DFT results

Q: What does LDA give for NiAgCo2 in P4/mmm (remark: doubtful)?
A: The mean Fermi speed is 2.344 10⁵ m/s.

Q: What does optB86b-vdW give for Mo1 N2 Zr1 in P-3m1, #164 (+1% biaxial strain parallel to (11-20)) (remark: doubtful)?
A: The mean Fermi speed is 3.431 10⁵ m/s.

Q: What does revPBE give for Fe1 Pb1 Ru2 in Fm-3m, #225?
A: The mean Fermi speed is 3.933 10⁵ m/s and the maximum site-projected spin moment is 3.190 μ_B.

Q: What does r2SCAN+rVV10 give for B2 TiRh in Pm-3m (remark: doubtful)?
A: The mean Fermi speed is 3.307 10⁵ m/s.

Task: estimate the PBEsol result for In3 Lu1 in Pm-3m, #221 (-3.6% (001) biaxial strain, out-of-plane dimension fixed) (remark: doubtful).
Answer: mean Fermi speed 6.792 10⁵ m/s

Q: What does PBEsol give for TbH2 in Fm-3m (-2.25% biaxial strain in the (111) plane) (remark: not the ground state)?
A: The mean Fermi speed is 0.627 10⁵ m/s, the degree of spin polarisation around E_F is -91.30 %, the maximum site-projected spin moment is 5.789 μ_B, the energy relative to the unstrained structure is -3.654 meV atom⁻¹ and the average in-plane stress (tensile positive) is -4.223 GPa.
Measurements on unstrained TbH2 (Fm-3m) find an ordered moment of 7.6 μB (for Tb, 4.6 K, neutron diffraction).

Task: estimate the WC result for ordered Hf0.5Zr0.5N in P-6m2, #187 (under uniaxial strain of +1% in the [1-100] direction, other dimensions fixed) (remark: doubtful).
Answer: mean Fermi speed 4.653 10⁵ m/s

Q: What does PBE give for L12 TiPt3 (+0.5% biaxial strain parallel to (110))?
A: The mean Fermi speed is 2.761 10⁵ m/s, the energy relative to the unstrained structure is 1.127 meV atom⁻¹ and the average in-plane stress (tensile positive) is 2.231 GPa.

Q: What does PBEsol give for hcp cobalt (-1.2% biaxial strain parallel to (0001)) (remark: doubtful)?
A: The mean Fermi speed is 3.484 10⁵ m/s.

Q: What does PBEsol give for Heusler FeCo2Si (+1% biaxial strain parallel to (001))?
A: The mean Fermi speed is 2.632 10⁵ m/s, the maximum site-projected spin moment is 2.676 μ_B, the energy relative to the unstrained structure is 1.365 meV atom⁻¹ and the average in-plane stress (tensile positive) is 2.242 GPa.
In experiments on unstrained FeCo2Si (L2_1 full Heusler, Fm-3m), the ordered moment is 2.6 μB (for Fe, 300 K, XMCD at L2).

Task: estimate the PBE result for YZr3 in Pm-3m.
Answer: mean Fermi speed 3.532 10⁵ m/s, Hill shear modulus 27.65 GPa, VRH-averaged elastic modulus E 73.65 GPa, stiffness matrix element C11 91.53 GPa, stiffness matrix element C12 63.71 GPa and stiffness matrix element C44 43.68 GPa

Task: estimate the PBE result for InBi in P4/nmm (-1.2% uniaxial strain along [001]).
Answer: mean Fermi speed 6.406 10⁵ m/s, energy relative to the unstrained structure 0.231 meV atom⁻¹ and uniaxial stress (tension positive) -0.189 GPa

Task: estimate the rev-vdW-DF2 result for rock-salt protactinium nitride (remark: doubtful).
Answer: mean Fermi speed 3.736 10⁵ m/s

Q: What does LDA give for BePbN2 in P-6m2?
A: The mean Fermi speed is 2.148 10⁵ m/s.

Q: What does PBEsol give for Au3Cu in Pm-3m?
A: The mean Fermi speed is 8.847 10⁵ m/s.

Task: estimate the PBEsol result for Hf1 Mo1 N2 in P-3m1, #164 (remark: doubtful).
Answer: mean Fermi speed 3.478 10⁵ m/s

Q: What does PBE give for Ga1 Ni1 Zn2 in P4/mmm, #123 (remark: doubtful)?
A: The mean Fermi speed is 6.868 10⁵ m/s.

Task: estimate the LAK result for ε-titanium dihydride in I4/mmm, #139 (remark: doubtful).
Answer: mean Fermi speed 2.745 10⁵ m/s

Q: What does PBE give for tantalum mononitride in P63mc, #186 (under 8 GPa) (remark: doubtful)?
A: The mean Fermi speed is 2.908 10⁵ m/s.

Q: What does PBEsol give for Co1 Mn1 Ni1 Pd1 in Pmmm, #47 (+0.5% biaxial strain parallel to (001)) (remark: doubtful)?
A: The mean Fermi speed is 2.394 10⁵ m/s.

Q: What does PBE give for Ag1 In1 in P3m1, #156 (under uniaxial strain of +1.6% in the [0001] direction, other dimensions fixed)?
A: The mean Fermi speed is 9.169 10⁵ m/s.

Task: estimate the SCAN result for Co3 Fe1 in Pm-3m, #221 (remark: doubtful).
Answer: mean Fermi speed 4.753 10⁵ m/s

Q: What does r²SCAN give for MnNiS2 in R-3m?
A: The mean Fermi speed is 3.961 10⁵ m/s and the maximum site-projected spin moment is 4.051 μ_B.

Task: estimate the PBE result for Hf1 Si2 Ta1 in Cmmm, #65 (remark: doubtful).
Answer: mean Fermi speed 5.283 10⁵ m/s

Q: What does optB88-vdW give for In1 Li1 in R-3m, #166 (remark: doubtful)?
A: The mean Fermi speed is 8.179 10⁵ m/s.

Task: estimate the vdW-DF-cx result for Hg1 Sb3 in I4/mmm, #139.
Answer: mean Fermi speed 10.17 10⁵ m/s

Q: What does BLYP give for L12 Ag3Au (cell parameters taken from Ag3In) (remark: doubtful)?
A: The mean Fermi speed is 10.23 10⁵ m/s.

Q: What does LDA give for Ag1 Ti2 in I4/mmm, #139?
A: The mean Fermi speed is 3.141 10⁵ m/s.

Task: estimate the vdW-DF-cx result for Co2FeAl in Fm-3m (+1.5% uniaxial strain along [001]).
Answer: mean Fermi speed 5.942 10⁵ m/s and maximum site-projected spin moment 2.784 μ_B
As measured, CoFe0.5Al0.5 (Pm-3m) has an ordered moment of 2.68 μB (film, 10 nm, for Fe, 300 K, XMCD sum rules).

Task: estimate the LDA result for L12 Ni3Ge in Pm-3m, #221.
Answer: mean Fermi speed 1.655 10⁵ m/s

Q: What does SCAN give for ordered In0.5Ga0.5Se in P4/mmm, #123 (+4.5% biaxial strain parallel to (001)) (remark: doubtful)?
A: The mean Fermi speed is 8.189 10⁵ m/s and the energy relative to the unstrained structure is 19.11 meV atom⁻¹.

Q: What does PBEsol give for α′-CoFe (remark: doubtful)?
A: The mean Fermi speed is 3.403 10⁵ m/s.